Crystal; Space group; Case; Functional; Remark; Result; experiment
rhombohedral Co3SeSi2S; R3m, No. 160; -; PET-OMat-S (machine-learned potential); -; "Hill-averaged shear modulus G_H 79.45 GPa; Young's modulus (Voigt–Reuss–Hill average) 199.6 GPa; single-crystal elastic constant C11 224.6 GPa; single-crystal elastic constant C12 77.43 GPa; single-crystal elastic constant C13 87.07 GPa; single-crystal elastic constant C33 285.8 GPa"; -
orthorhombic MoCr2VN4; Pmm2, No. 25; -; r2SCAN; -; electronic DOS in a window of about ±0.2 eV centered on the Fermi energy 0.508 states/eV per atom; -
cubic ordered BaZr0.5Ti0.5O3; Fm-3m, No. 225; uniaxially strained by -1% along [110]; LDA; -; "crystal density 6.426 g cm⁻³; nearest-neighbor distance averaged over all atoms 2.145 angstrom; minimum first-shell coordination distance d_min of O 1.955 angstrom; longest O bond length in the first coordination shell 2.086 angstrom; mean strain normal to the load axis 0.259 %"; -
trigonal InGa2N3; P-3m1, No. 164; -; PBEsol; -; "crystal density 7.857 g cm⁻³; nearest-neighbor distance averaged over all atoms 2.159 angstrom; a-axis lattice constant 3.085 angstrom; lattice parameter c 7.596 angstrom; average distance from the Ga site to its 6 nearest neighbors 2.141 angstrom"; -
monoclinic Mo3W2Ta; Pm, No. 6; uniaxially strained by +1.5% along [100]; PBEsol; -; average volume per atom 16 Å^3/atom; -
cubic Laves phase LaAl2; Fd-3m; at 4.5 GPa; PET-OMAD-S (machine-learned potential); without LO-TO splitting; maximum zone-center phonon frequency (no LO-TO splitting) 349 cm-1; -
trigonal NiPtRu2; P3m1, No. 156; under biaxial strain of -1.5% in the (0001) plane; optB88-vdW; -; "mean Fermi speed 3.141 10⁵ m/s; energy relative to the unstrained structure 9.744 meV/atom; average of the two in-plane principal stresses (tension taken as positive) -7.827 GPa"; -
Hf2SSe2Te; Cm; -; PBE+D3(BJ); -; "minimum first-shell coordination distance d_min of S 2.530 angstrom; longest S bond length in the first coordination shell 2.555 angstrom"; -
trigonal ordered Ba0.5Sr0.5In2As2; P-3m1, No. 164; -; PET-OMat-S (machine-learned potential); -; average volume per atom 30 Å^3/atom; -
trigonal HgCd2S3; P3m1, No. 156; -; Stillinger-Weber (force field); -; "single-crystal elastic constant C44 32.02 GPa; VRH Poisson's ratio 0.266; longitudinal sound speed in the polycrystalline material 4.366 km/s; v_t (polycrystal) 2.464 km/s; elastic Debye temperature θ_D 279.3 K"; -
monoclinic ordered PtGe0.5Si0.5; P21/m, No. 11; -; PBEsol; -; average volume per atom 16 Å^3/atom; -
wurtzite boron phosphide; -; under biaxial strain of -1% in the (0001) plane; PBE; -; static ε_r 9; unstrained BP (cubic, F-43m): static permittivity = 11 (298 K)
L12 trinickel silicide; -; constrained to the Ni3Ge lattice; PBEsol; doubtful; electronic DOS in a window of about ±0.2 eV centered on the Fermi energy 0.480 states/eV per atom; -
orthorhombic Zr2HfN3; Immm, No. 71; -; optB88-vdW; -; electronic DOS in a window of about ±0.2 eV centered on the Fermi energy 0.319 states/eV per atom; -
tetragonal AlGa2As3; I-4m2, No. 119; -; PBEsol; -; computed energy band gap 0.9 eV; -
rhombohedral ordered Zn0.5Cd0.5Te; R3m, No. 160; under biaxial strain of +2.25% in the (0001) plane; HSE06; -; computed E_g (direct) 1.377 eV; -
trigonal Zn2CdMg3O6; P3m1, No. 156; under biaxial strain of +2% in the (0001) plane; PBE; -; "a-axis lattice constant 3.410 angstrom; lattice parameter c 15.77 angstrom; crystal density 4.309 g cm⁻³; nearest-neighbor distance averaged over all atoms 2.017 angstrom; minimum first-shell coordination distance d_min of Cd 2.166 angstrom; longest Cd bond length in the first coordination shell 2.282 angstrom"; -
CaPbHf2O6; Amm2; -; PBEsol; -; CBM effective mass 0.75 mₑ; -
Heusler TaRu2Al; Fm-3m; -; PBEsol; -; average volume per atom 14 Å^3/atom; -
In5PAs3Sb; Cm; -; PBEsol; -; formation energy -0.2 eV atom⁻¹; -
tetragonal Ta2O5 (tantala); I4/mmm, No. 139; -; PBEsol; -; average volume per atom 19 Å^3/atom; Ta2O5 (Pmmm): volume = 12.73 Å³/atom (diffraction)
monoclinic Ti2FeAs2O10; P21/c, No. 14; -; PBE+U; -; average volume per atom 13 Å^3/atom; -
orthorhombic Ta3CN2; Amm2, No. 38; under biaxial strain of -1% in the (001) plane; PBE; -; "electronic DOS in a window of about ±0.2 eV centered on the Fermi energy 0.217 states/eV per atom; energy relative to the unstrained structure 4.542 meV/atom; average of the two in-plane principal stresses (tension taken as positive) -6.178 GPa"; -
LiCrPBr; P3m1; +1.5% biaxial strain in the (0001) plane; PBE; -; computed energy band gap 0.4 eV; -